DFT results

According to r²SCAN, AlY4Se2 (Cmcm) has a bulk modulus K of 68 GPa.
According to r2SCAN+U, Co8SbO16P3F4 (P1) has a density ρ of 4.56 g/cm^3 and an energy relative to competing phases of 54 meV per atom.
At the HSE06+D3 level, InSb shows a calculated Eg (direct) of 0.61 eV, a calculated electronic band gap Eg with SOC included of 0.35 eV, a density ρ of 5.88 g/cm^3 and an energy relative to competing phases of -111 meV per atom. Measurements on it find a band gap of 0.17 eV (zincblende, 300 K), a band gap of 0.16 eV and a density of 5.775 g/cm³ (cubic, 300 K).
At the RPBE level, antiperovskite SnCa3O (110) (Pm-3m) shows an oxygen adsorption energy calculated with the RPBE functional of -1.45 eV.
At the RPBE level, Sn2CuCoSc2 (10-12) (P3m1) shows a carbon adsorption energy calculated with the RPBE functional of 1.79 eV.
According to r2SCAN+rVV10, the (10-2) surface of LaP7 (P21/c) has a surface energy γ of 0.9 J m-2.
At the r²SCAN level, AuBiO2 (R-3m) shows a shear modulus of elasticity of 16 GPa and an elastic modulus of 45 GPa.
According to r2SCAN+rVV10, Bi2SrO6 (P-31m) has a density ρ of 7.01 g/cm^3, an energy relative to competing phases of 34 meV per atom and a cohesive energy Ec of 4.19 eV/atom.
At the r²SCAN level, Rh48OsW23 (Pm) shows a density ρ of 15.14 g/cm^3, an energy relative to competing phases of 10 meV per atom, a cohesive energy Ec of 6.54 eV/atom and a total density of states (TDOS) at EF of 0.56 per eV per atom.
At the r²SCAN level, Nd5Ge3C (C2/m) (remark: 4f moments left out; the magnetic order is undecided) shows a maximum atomic magnetic moment μ_max of 0.06 μB, a volume magnetization μ0M of 0.02 T and a magnitude of the spin polarization at the Fermi level of 5 %.
At the r²SCAN level, an interstitial Si atom in Nb6Sr7O21 (R-3) shows an interstitial silicon binding energy of -2.28 eV, a volume change on inserting one Si atom of 14.1 Å3 and a net spin moment change of the simulation cell after inserting one silicon atom of 0.00 μB.
According to r2SCAN+rVV10, fergusonite NbLaO4 (C2/c) has a volume per atom of 14 A^3/atom. In experiments on NbLaO4 (C2/c), the volume is 13.95 Å³/atom (diffraction).
At the band alignment in G0W0 (on r2SCAN's bands) level, AlZn2O2N (100) (Cmc21) shows an IP (G0W0) of 7.28 eV and an electron affinity χ of the lowest-energy surface from G_0W_0 of 3.36 eV.
At the r2SCAN+rVV10 level, N6SO2 (C2/c) shows a lattice energy of 70.0 kJ mol⁻¹.
According to r2SCAN+rVV10, an interstitial Cu atom in BeHg4Se5 (I-4) has a volume change on inserting one Cu atom of 19.6 Å3 and a net spin moment change of the simulation cell after inserting one copper atom of 0.00 μB.
At the r²SCAN level, BaTe3 (P-421m) shows a magnetic moment per atom of 0.0 μ_B/atom.
At the r2SCAN+DMFT at 600 K with a fixed double counting, paramagnetic level, Sc2Fe3Si (P63/mmc) (double counting: fixed, kelvin: 600) shows a paramagnetic DMFT band gap of 0.0 eV.
According to r2SCAN+rVV10, the (011) surface of N2S3O5 (P21/c) has a surface energy γ of 0.2 J m-2.
According to Slack's formula on r2SCAN's elastic constants, In3GaO6 (R-3) has a lattice thermal conductivity at 300 K from the Slack model of 4.3 W m-1 K-1.
According to TASK, GaY3O6 (Cmc21) has a calculated difference between the minimum direct gap and the fundamental gap with the TASK functional of 0.12 eV.
At the HSE06 level, AlNaK2P2 (Ibam) shows an enthalpy of formation of -0.6 eV/atom.
According to r²SCAN, Zn3N4Se (Pmn21) has a shear modulus of elasticity of 81.4 GPa and an elastic modulus of 209 GPa.
At the r2SCAN+rVV10 level, LaSi2P6 (Cmc21) shows a shear modulus of elasticity of 42 GPa and an elastic modulus of 104 GPa.
At the r2SCAN+rVV10 level, Ho4O4S3 (Amm2) shows a CB to CB+1 separation ΔE at the CBM k-point of 1.51 eV, a smallest energy separation to the next band among states near the valence band maximum of 0.49 eV, a mh* along the lightest direction of 0.42 m_0, a highest hole effective mass in any crystal direction of 2.99 m_0, an energy separation between the VBM and the opposite-spin valence band edge of 0.00 eV and a separation ΔE between the top valence band and the next lower band at the hole band edge of 0.61 eV.
At the r2SCAN+rVV10 level, TcPd8Se15 (P1) shows a calculated Eg of 0.0 eV.
According to HSE06, Ti3Na2O7 (P21/m) has a calculated Eg (direct) of 4.90 eV, a density ρ of 3.46 g/cm^3 and an energy relative to competing phases of -1 meV per atom. Measurements on Ti3Na2O7 (P21/m) find an optical gap of 3.7 eV (pristine, undoped, UV-vis diffuse reflectance) and a density of 3.425 g/cm³ (298 K).
According to r2SCAN+rVV10, HgGeS (012) (Pmmn) has a surface energy γ of 0.3 J m-2.
At the r2SCAN+U level, 12R-FeLiRb2F6 shows an enthalpy of formation of -3.0 eV/atom.
At the r²SCAN level, Y4O4S3 (Amm2) shows a volume per atom of 17 A^3/atom.
According to r²SCAN, Pt3Sc5 (11-22) (P63/mcm) has a vacuum work function of 3.5 eV.
At the r²SCAN level, Nb3Sc2Ge3 (101) (Amm2) shows a surface energy γ of 1.9 J m-2.
According to r²SCAN, quartz-type BAsO4 (P3121) has an enthalpy of formation of -1.8 eV/atom.